Calculated properties

Compound	Space group	System	Method	Remark	Result	observed
ZrO2	Pca21	-	DFT (r2SCAN)	-	formation enthalpy -3.73 eV atom⁻¹	ZrO2 (phase not stated): formation enthalpy = -1097.5 kJ/mol (298 K)
half-Heusler IrTiAs	-	biaxial ε_∥ = -0.5%, (001) plane	mBJ	-	calculated min. direct gap 1.314 eV	-
CGe₂Si₅	R3m	-	DFT-PBEsol	-	calculated band gap E_g 0.00 eV	-
ordered Sc₀.₆₂₅Ga₀.₃₇₅N	Pmmm	-	DFT-PBEsol	-	directionally averaged hole effective mass (harmonic mean) 0.310 m_0; Hill shear modulus 138.7 GPa; Young's modulus (Voigt–Reuss–Hill average) 340.4 GPa; Poisson's ratio ν_H in the Hill approximation 0.227; v_L (polycrystal) 8.574 km/s	-
LaBaI₅	C2/c	-	hybrid DFT (HSE06)	-	calculated band gap E_g 3.25 eV	-
CoCrF6	R-3	-	DFT (r2SCAN)	not the ground state; doubtful: the run may have ended in a false, metastable or unconverged electronic or spin state; without LO-TO splitting	maximum zone-center phonon frequency (no LO-TO splitting) 755 1/cm	-
LaSc₂Si₆	P6/mmm	-	DFT (r2SCAN)	-	formation enthalpy -0.44 eV atom⁻¹	-
Bi₄Ga₄CdTe	R3m	-	DFT (r2SCAN)	-	average volume per atom 32.7 A^3/atom	-
MgPdSr	P6̄m2	using the SrPdIn cell parameters	BLYP	-	calculated band gap E_g 0.00 eV	-
NbAlO₄	F4̄3m	-	DFT (LDA)	without LO-TO splitting	maximum zone-center phonon frequency (no LO-TO splitting) 1035 1/cm	-
CuAg₉	P4/mmm	-	DFT (r2SCAN)	-	mean density of states in a window of roughly ±0.2 eV centred on E_F 0.248 states/eV per atom	-
PdKCsH₂	R3m	-	PET-OMat-S (machine-learned potential)	-	lowest zone-center optical phonon frequency (negative if imaginary) 58.90 1/cm	-
CaBi2O4	R-3m	-	DFT (r2SCAN)	doubtful: it includes the strain energy of another functional's geometry	formation enthalpy -1.81 eV atom⁻¹	-
AlCu₂Sc₃	P4/mmm	using the Ti₃Cu₂Al cell parameters	DFT-PBEsol	-	c-axis resistivity scaling figure of merit (ρ_0λ) 8.029 10⁻¹⁶ Ω m²	-
WNbVC₃	I4mm	-	DFT-PBEsol	-	mean density of states in a window of roughly ±0.4 eV centred on E_F 0.501 states/eV per atom; highest Γ-point phonon frequency of the simulation cell 743.0 1/cm	-
Sn₂ZnY	P4/nmm	biaxial ε_∥ = -0.5%, (001) plane	MACE-MPA-0 (machine-learned potential)	without LO-TO splitting	maximum zone-center phonon frequency (no LO-TO splitting) 172 1/cm	-
Ga₃Fe₄Ge	P4/mmm	-	PBEsol+DMFT	-	highest long-lived on-site d-electron moment in the paramagnetic (PM) phase 0.669 μ_B; largest instantaneous d-shell moment m_inst 1.798 μ_B; m*/m_band 1.694	-
AlZr₂Si₂	Immm	-	MACE-MPA-0 (machine-learned potential)	-	lowest zone-center optical phonon frequency (negative if imaginary) 109.6 1/cm	-
CuAu₃	Cmmm	-	optB88-vdW	-	mean density of states in a window of roughly ±0.2 eV centred on E_F 0.307 states/eV per atom; mean Fermi speed 10.78 10⁵ m/s	-
TeSeO₄	Ima2	-	hybrid DFT (HSE06)	-	formation enthalpy -0.81 eV atom⁻¹	-
ordered GeS₁.₅Se₀.₅	Cm	-	vdW-DF3-opt1	-	average volume per atom 25.8 A^3/atom	-
Al₂SrS₄	Cccm	-	hybrid DFT (HSE06)	-	calculated min. direct gap 5.037 eV	-
cubic CdCsCl₃	-	-	hybrid DFT (HSE06)	-	unit-cell edge length a 5.287 angstrom; theoretical density 3.952 g/cc; mean nearest-neighbor separation 2.862 angstrom	a = 5.2 Å (diffraction); CdCsCl3 (P63/mmc): density = 3.96 g/cm³ (single crystal, measured density)
La2AlSi	Pmc21	-	DFT-PBEsol	-	B_0 60 GPa	-
Al₂ScN₃	I4̄m2	uniaxial strain ε = -1% along [001]	DFT (r2SCAN)	-	strain averaged over the two transverse directions 0.381 %	-
ZrAg₂KCsS₄	P2	biaxial ε_∥ = +1.2%, (010) plane	hybrid DFT (HSE06)	-	calculated min. direct gap 3.464 eV	-
AgAuCl₆	R3̄	-	hybrid DFT (HSE06)	-	calculated min. direct gap 1.589 eV	-
HfRuTi2N2	Pm	-	DFT-PBEsol	-	resistivity ρ at 300 K 73.9 μΩ cm	-
NiW₃Ta₂	R3̄m	-	DFT (r2SCAN)	doubtful	phonon-limited in-plane resistivity ρ_ab at 300 K 73.51 μΩ cm; c-axis ρ_e-ph at 300 K 114.5 μΩ cm; electron-phonon coupling parameter 1.030; mean free path l_e of conduction electrons at 300 K 1.273 nm	-
CsCl-type InRh	-	biaxial ε_∥ = -1.6%, (110) plane	DFT (r2SCAN)	without LO-TO splitting	maximum zone-center phonon frequency (no LO-TO splitting) 200 1/cm	-
PdHfHg	P4/nmm	using the MgHfPd cell parameters	HSEsol	-	mean density of states in a window of roughly ±0.2 eV centred on E_F 0.427 states/eV per atom	-
Ga₂Te₅	I4/m	biaxial ε_∥ = -2.4%, (001) plane	hybrid DFT (HSE06)	-	calculated band gap E_g 1.48 eV	Ga2Te5 (I4/m): smallest direct gap = 1.36 eV (film, optical absorption corrected for scattering)